Computed values

tetragonal Mg15ZnS16 [P-42m, tetragonal] by DD-r2SCANH with spin-orbit coupling => computed band gap 5.52 eV
La4W6O23F [P-1] by HSE06 => computed band gap 2.14 eV
rhombohedral perovskite praseodymium aluminate by HSE06 (remark: 4f levels left out) => computed band gap 5.45 eV
antiferrodistortive strontium titanate by HSE06 => computed band gap 3.38 eV; vs observed: band gap 3.26 eV (perovskite, single crystal, 3 K, optical absorption)
trigonal Cs3Y2I9 [P-3m1, trigonal] by r2SCAN => computed band gap 3.13 eV
monoclinic TlGd4Al3Ta2O16 [Pc, monoclinic] by HSE06 => computed band gap 4.21 eV
tetragonal Ta2WCu [P4/nmm, tetragonal] by r2SCAN => computed band gap 0.00 eV
orthorhombic Zn3FeO4 [Pmn2_1, orthorhombic] by r2SCAN+U => computed band gap 0.16 eV
monoclinic Na2MgSiO4 [Pc, monoclinic] by HSE06 => computed band gap 5.59 eV
tetragonal Li2Sr2IF5 [P4/nmm, tetragonal] by HSE06 => computed band gap 5.25 eV
monoclinic Bi4Se5S [C2/m, monoclinic] by HSEsol (remark: without spin-orbit coupling) => computed band gap 0.46 eV
DyTm3O6 [R3] by DD-RSH-CAM (remark: 4f levels left out) => computed band gap 7.40 eV
spinel MgSc2Se4 [Fd-3m] by HSE06 => computed band gap 2.03 eV; vs observed: band gap 2.3 eV (powder, optical absorption)
monoclinic Tl2Ag7Zn16Al7Te32 [Cm, monoclinic] by HSEsol => computed band gap 1.47 eV
orthorhombic Ga4As2O9 [Pmc2_1, orthorhombic] by HSE06 => computed band gap 4.46 eV
Co3AlO6 [R3] by HSE06 => computed band gap 3.84 eV